Simulation summary

YScO3 (space group P3m1), on the lattice of LaScO3 by DFT-PBE → average nearest-neighbor distance 2.183 Å, mean distance d_avg of the 6 nearest atoms from the Y site 2.374 Å
Ti2Fe4InAs (space group R-3m) by MACE-MPA-0 (machine-learned potential) → bulk modulus K 155 GPa
InAgO (space group C2/m) by DFT-PBE → volume 20 Å^3/atom
Sr2RuNbO6 (space group P4/mmm) by PBEsol+U → magnetic moment 0.1 Bohr magnetons per atom
Sr2ZrSnO6 (space group P4/mcc) by DFT-PBE → conduction-band effective mass 0.42 m₀
MnFe4Co2 (space group Fmm2), +1.6% biaxial strain in the (001) plane by DFT-PBEsol → magnetic moment 2.0 Bohr magnetons per atom
MgCo3O4 (space group P3m1) by PET-OMat-S (machine-learned potential) → frequency of the lowest Γ-point optical mode (negative values denote imaginary frequencies) 59.80 1/cm
rhombohedral BiAlO3 (space group R3c) by DFT-PBEsol → frequency of the lowest Γ-point optical mode (negative values denote imaginary frequencies) 83.72 1/cm, orientationally averaged electronic relative permittivity εr,∞ 6.233
HP3-SiS2 by DFT (r2SCAN) → volume 22 Å^3/atom; vs expt.: volume 21.34 Å³/atom (diffraction)
ScInC3N6 (space group R3c) by DFT-PBEsol → hole eff. mass (directional harmonic avg.) 1.157 m₀
HfSSe, sheet, +2.25% biaxial strain in its plane by PET-MAD-S 1.6 (machine-learned potential) → frequency of the lowest Γ-point optical mode (negative values denote imaginary frequencies) 113.5 1/cm
GaSn2 (space group Fm-3m) by PW91 (remark: doubtful) → electronic DOS in a window of about ±0.2 eV centered on the Fermi energy 0.588 states/eV per atom, mean magnitude of the group velocity on the Fermi surface 9.636 10⁵ m/s
Co3Ag (space group P-6m2), on the lattice of Co3Pd by DFT (r2SCAN) → electronic DOS in a window of about ±0.2 eV centered on the Fermi energy 0.759 states/eV per atom, mean magnitude of the group velocity on the Fermi surface 3.366 10⁵ m/s, spin polarisation in the vicinity of the Fermi level -66.49 %, max. atomic spin moment ms 1.907 μB
tetragonal perovskite BaTiO3, -3% uniaxial strain along [001], other dimensions held by DFT-PBE → average nearest-neighbor distance 2.098 Å, minimum distance from O to its nearest neighbors 1.838 Å, longest O–neighbour distance in the first coordination sphere 2.004 Å
Y3LuO6 (space group R3), +2.4% biaxial strain in the (0001) plane by SevenNet-0 (machine-learned potential) → volume 15 Å^3/atom
Ag2In (space group P63/mmc), at 10 GPa by DFT (r2SCAN) → electronic DOS in a window of about ±0.2 eV centered on the Fermi energy 0.178 states/eV per atom
Al2Co (space group I4/mmm) by DFT-PBE → bulk modulus K 142 GPa
Ni3Al2 (space group P4/mmm), +1.5% biaxial strain in the (001) plane by DFT-PBE (remark: doubtful) → max. atomic spin moment ms 0.189 μB
RuNi3Si8 (space group Cmmm), +1% biaxial strain in the (001) plane by DFT-PBEsol → volume 14 Å^3/atom
MgGaB2C2 (space group Pmm2) by DFT (LDA) → electronic DOS in a window of about ±0.2 eV centered on the Fermi energy 0.174 states/eV per atom
C15 ScAl2 (space group Fd-3m), +4.5% biaxial strain in the (001) plane, other dimensions held by PET-OMat-S (machine-learned potential) → E_strained − E_unstrained 45.44 meV per atom, direction-averaged in-plane stress σip (positive for tension) 7.997 GPa
TiNbO4 (space group I-4m2) by SevenNet-0 (machine-learned potential) → structural energy difference relative to the I41/a form -72.09 meV per atom
Pt2ZnSn (space group F-43m), at 4 GPa by rev-vdW-DF2 → electronic DOS in a window of about ±0.2 eV centered on the Fermi energy 0.499 states/eV per atom, mean magnitude of the group velocity on the Fermi surface 6.797 10⁵ m/s
ZrW2MoN4 (space group P2/m) by PET-OMAD-S (machine-learned potential) → volume 10 Å^3/atom
Gd3AlC (space group Pm-3m), -0.5% biaxial strain in the (001) plane by revPBE → electronic DOS in a window of about ±0.2 eV centered on the Fermi energy 0.517 states/eV per atom, spin polarisation in the vicinity of the Fermi level -24.67 %, max. atomic spin moment ms 7.207 μB
O3-NaCoO2, +3% uniaxial strain along [1-100], other dimensions held by DFT-PBEsol (remark: without LO-TO splitting) → maximum zone-center phonon frequency (no LO-TO splitting) 560 1/cm; vs expt.: unstrained NaCoO2 (alpha, three-layer hexagonal cell, R-3m): highest zone-centre phonon 586.4 cm⁻¹ (powder, 300 K, Raman)
SnGeS4 (space group P2/m) by PBE+D3(BJ) (remark: doubtful) → hole eff. mass (directional harmonic avg.) 0.789 m₀
GaB4N3P2 (space group R3m), +2% biaxial strain in the (0001) plane by GFN1-xTB (tight binding) → calculated Eg 0.6 eV
Hf2ZrSSe5 (space group P3m1), +0.8% biaxial strain in the (0001) plane by vdW-DF-C09 → volume 25 Å^3/atom
diamond (C), at 2 GPa by LCBOP (force field) → volume 6 Å^3/atom; vs expt.: C (Fd-3m) at ambient pressure: volume 5.67 Å³/atom (313 K, diffraction)
Fe3Pt2Ni7 (space group Pmmm) by DFT-PBE → magnetic moment 1.2 Bohr magnetons per atom
VSnSe4, nanosheet, +1% uniaxial strain in its plane, at right angles to a shortest lattice vector, other dimensions held by DFT-PBEsol → electron work function 5.5 eV